Calculated properties

compound	symmetry	system	functional	result	experimental value
CuOsCa$_{2}$O$_{6}$	Fm-3m	-	rVV10	formation enthalpy -1.81 eV atom⁻¹	-
InBNSb	P3m1	(0001) plane strained biaxially by +2.4%	vdW-DF-C09	N(E) within ~0.2 eV of E$_{F}$ 0.134 states/eV per atom; strain energy 13.22 meV per atom; average in-plane stress (σ$_{xx}$ + σ$_{yy}$)/2 (tensile > 0) 4.697 GPa	-
Cr$_{2}$FeRuN	P4/mmm	(110) plane strained biaxially by +1%	GGA-PBEsol	out-of-plane strain normal to (110) -0.684 %	-
In$_{3}$Ga$_{2}$AlSb$_{6}$	C222	-	r²SCAN	formation enthalpy -0.23 eV atom⁻¹	-
MoReS2Se2	P3m1	at 3 GPa	optB88-vdW	volume per atom 18.3 A^3/atom	-
ordered CdS$_{0.25}$Se$_{0.75}$	P4/mmm	-	HSE06	calculated lowest direct band-gap energy E$_{dir}$ 1.236 eV	-
GeSn$_{2}$N$_{4}$	P2$_{1}$/m	-	LDA	ρ 5.852 g/cm3; ⟨d$_{NN}$⟩ 1.910 Å; cell parameter a 8.456 Å; lattice constant b 3.286 Å; c 8.542 Å; interaxial angle β in the conventional cell 118.9 deg	-
ordered ZrSe$_{1.5}$S$_{0.5}$	-	2D sheet, in-plane strain: +3%, biaxial	PBE0@PBE	calculated E$_{gap}$ 2.38 eV	-
ordered Mg$_{0.25}$Cd$_{0.25}$Zn$_{0.5}$O	P3m1	ordering with P3m1 symmetry, 30% of pairs unlike	SevenNet-0 (machine-learned potential)	volume per atom 13.4 A^3/atom	-
FeNi	Pm-3m	-	GGA-PBEsol	net spin moment 1.70 μB/atom	Fe0.5Ni0.5 (alloy, Fm-3m): saturation moment per atom = 1.65 μB (magnetisation)
TaMo	Cmmm	-	GGA-PBE	formation enthalpy -0.10 eV atom⁻¹	-
BaPd2CTe	P4mm	-	GGA-PBEsol	volume per atom 20.6 A^3/atom	-